Computed values

GGA-PBEsol predicts that CuHg$_{2}$ScTe$_{4}$ (space group Cm) has a theoretical smallest direct gap of 0.353 eV.
DFT-LDA gives hafnium titanate (space group I4$_{1}$md) (uniaxial strain ε = +3.6% along [001]) a theoretical smallest direct gap of 2.374 eV.
OFR2 predicts that InGaP$_{2}$ (space group P3m1) (P = 1.5 GPa) has a theoretical smallest direct gap of 0.867 eV. In the lab, Ga0.5In0.5P (alloy, F-43m) at ambient pressure shows a band gap of 1.9 eV (298 K, direct, random alloy (disordered Ga/In)).
HSE gives SrPb$_{5}$Se$_{6}$ (space group C2/m) (P = 1.5 GPa) a theoretical smallest direct gap of 1.315 eV.
WC gives Ba$_{4}$SSe$_{3}$ (space group Cmmm) a theoretical smallest direct gap of 1.933 eV.
TPSS predicts that Cd$_{2}$HgSe$_{3}$ (space group Cc) ((001) biaxial strain, ε = +0.75%) has a theoretical smallest direct gap of 0.178 eV.
DD-RSH-CAM predicts that α-cadmium diphosphide has a theoretical smallest direct gap of 2.462 eV. Experiment gives CdP2 (P43212) a band gap of 2.02 eV (single crystal, 293 K).
CAM-B3LYP gives NaLiZnTe$_{2}$ (space group P3m1) a theoretical smallest direct gap of 4.282 eV.